When F6HgKSn (P-1) is calculated with r2SCAN, the V/N is 17 Å3/atom.
When Nb3O6Sr (P-62m) is calculated with r2SCAN, the V/N is 14 Å3/atom.
We ran r2SCAN on Ga2O5Si (Pnma) and found that its V/N is 11 Å3/atom.
We ran HSE06 on CsYMo2O8 (P2/c) and found that its V/N is 17 Å3/atom.
When HfPb2S4 (Cmce) is calculated with r2SCAN+rVV10, the V/N is 25 Å3/atom.
We ran r2SCAN+rVV10 on BCl4Na (I4_1/a) and found that its V/N is 22 Å3/atom.
We ran r2SCAN on Au3Ga5Na (C2) and found that its V/N is 21 Å3/atom.
When NaLiAu (Pnma) is calculated with PBE, the V/N is 21 Å3/atom.
When Ge5SeTe4 (R3m) is calculated with r2SCAN+D4, the V/N is 27 Å3/atom.
We ran HSE06 on BaO6SrTi2 (Cm) and found that its V/N is 12 Å3/atom.
We ran r2SCAN on CaF27Lu6Rb7 (R3) and found that its V/N is 17 Å3/atom.
When TaCdPbBi (P4/nmm) is calculated with r2SCAN, the V/N is 25 Å3/atom.
When KNaTeS2 (Cmc21) is calculated with r2SCAN+rVV10, the V/N is 26 Å3/atom.
We ran r2SCAN+rVV10 on Ge4S7SeSr4 (P2_1) and found that its V/N is 24 Å3/atom.
When Mn3NPd antiperovskite is calculated with r2SCAN, the V/N is 13 Å3/atom. As measured, it has a volume of 12.60 Å³/atom (diffraction).
When AuH3Mg3Pd2 (P4/mmm) is calculated with r2SCAN, the V/N is 12 Å3/atom.